DFT results

rhombohedral CNI (R3m); r2SCAN+D4; total magnetic moment per atom 0.0 μB/atom
NiPd (I41/amd); DFT-r2SCAN; E_form 0.0 eV per atom
NaLa2TaO6 (R3); r2SCAN+rVV10; E_form -3.4 eV per atom
tetragonal LaMoRu4Ge3 (I4mm); DFT-r2SCAN; total magnetic moment per atom 0.0 μB/atom
orthorhombic Li6TeS2 (Immm); DFT-PBE; total magnetic moment per atom 0.0 μB/atom
rhombohedral CsCrF6 (R-3m); r2SCAN+U; density 3.55 g/cm3; decomposition energy ΔEd (compound minus competing phases) -61 meV atom⁻¹
rhombohedral ZrNi3 (R-3m); DFT-PBE; total magnetic moment per atom 0.0 μB/atom
orthorhombic Cd2GeSe4 (Pmn2_1); HSEsol; calculated minimum vertical gap between the valence and conduction bands 2.19 eV; density 5.36 g/cm3; decomposition energy ΔEd (compound minus competing phases) 8 meV atom⁻¹
VPt2 (Cmcm); DFT-r2SCAN; average volume per atom 15 Å³ per atom; vs measured: VPt2 (Immm): volume 14.39 Å³/atom (diffraction)
LiTlO2 (I41/amd); r2SCANh; average volume per atom 12 Å³ per atom
monoclinic Na2Mn5Ge2O10 (C2); r2SCAN+U; density 3.97 g/cm3; decomposition energy ΔEd (compound minus competing phases) 60 meV atom⁻¹
triclinic CuScMoCl7 (P-1); r2SCAN+rVV10; average volume per atom 23 Å³ per atom
LiCo2O4 (P2/m); r2SCAN+U; largest atom-resolved magnetic moment 1.02 μ_B; spontaneous magnetization 0.00 T; ferromagnetic stabilization energy relative to the lowest competing magnetic order -19 meV per magnetic atom
hexagonal CsTiCl3 (P6_3/mmc); r2SCAN+U+rVV10; density 3.41 g/cm3; decomposition energy ΔEd (compound minus competing phases) -68 meV atom⁻¹
tetragonal K2PtBr4 (P4/mmm); DFT-HSE06; calculated band gap 2.8 eV
rhombohedral Th13Co8Au6Pb13 (R3); DFT-r2SCAN; largest atom-resolved magnetic moment 1.63 μ_B; ferromagnetic stabilization energy relative to the lowest competing magnetic order -7 meV per magnetic atom